| formula | space group | system | functional | remark | ionization potential [eV] | expt. |
|---|---|---|---|---|---|---|
| PbC2O4 | P-1 | sheet, 2 layers | LAK | - | 5.91 | - |
| Pd2TeSe3 | P21 | sheet, 1 layer | rev-vdW-DF2 | doubtful | 5.37 | - |
| InGaAl2N4 | Cm, monoclinic | (010) slab, 4.9 Å film | LDA | - | 5.53 | - |
| ordered GaTe0.5Se0.5 | R3m, rhombohedral | atomically thin sheet, 4 layers | LDA | doubtful | 4.45 | - |
| In2GaPAs2 | P3m1 | (11-20) surface, 8.4 Å film | GGA-PBE | - | 5.03 | - |
| MgSnAs2 | - | (11-20) film, about 9 Å thick (on the ordered crystal's own axes), with Bi for the outermost As | HSE | - | 5.08 | - |
| rhombohedral aluminum carbide | R-3m, rhombohedral | (11-20) slab, 8.3 Å film | GGA-PBEsol | - | 4.82 | - |
| ordered In0.25Ga0.75S | - | atomically thin sheet | GGA-PBE | doubtful | 6.14 | - |
| carbon dioxide (CO2) | - | (0001)-oriented slab, about 8 Å thick | PW91 | - | 9.28 | - |
| rock-salt BaO | Fm-3m | (001) surface, 16.8 Å film | rev-vdW-DF2 | - | 3.36 | BaO (Fm-3m): ionisation energy 5 eV (photoemission threshold) |
| Sb2Se3 | Pnma | sheet, 2 layers | PBEsol+D3(BJ) | - | 5.01 | Sb2Se3 (orthorhombic, Pbnm setting, Pnma): ionisation energy 5.13 eV ((100) face, XPS valence band edge and secondary electron cut-off) |
| NaBiSeTe | R3m, rhombohedral | (11-20) slab, 8.7 Å film | GGA-PBE | - | 4.88 | - |
| WSeTe | P-3m1, trigonal | atomically thin sheet, 1 layer | HSE06@PBE | doubtful | 4.76 | - |
| ZrSnS4 | P2/m, monoclinic | atomically thin sheet, 1 layer | r2SCAN+rVV10 | - | 6.87 | - |
| NaSnN | P6_3mc, hexagonal | (11-20) slab, 6.6 Å film | r2SCAN+D3(BJ) | - | 3.51 | - |
| GeSb2Se2Te2 | R3m, rhombohedral | atomically thin sheet, 1 layer | HSE | doubtful: the step to a band edge, which was taken from another method's bands, may not hold here | 5.26 | - |
| cotunnite strontium fluoride | - | (001) slab, 7.4 Å film | PBE0@PBE | - | 9.72 | SrF2 (Fm-3m): ionisation energy 10.96 eV (printed as work function, counted from valence band top) |
| tetragonal thallium indium diselenide | - | (101) slab, 10.4 Å film | HSE06@PBE | - | 5.15 | - |
| PbSiCTe | - | sheet | HSE | doubtful | 4.80 | - |
| SnGe2SeTe2 | Cm, monoclinic | (010) slab, 8.3 Å film | r²SCAN | - | 4.78 | - |
| YTeF | R-3m, rhombohedral | (11-20) slab, 8.2 Å film | GGA-PBEsol | - | 4.66 | - |
| zinc-blende AlP | F-43m | (110) surface, 5.8 Å film | RPBE+D3 | - | 5.53 | - |
| lithium thioindate (LiInS2) | - | (11-20)-oriented slab, about 8 Å thick (on the ordered crystal's own axes), with Se for the outermost S | GGA-PBEsol | - | 6.24 | - |
| ordered In0.5Al0.5N | P3m1, trigonal | (11-20) slab, 5.0 Å film | GGA-PBEsol | - | 5.22 | - |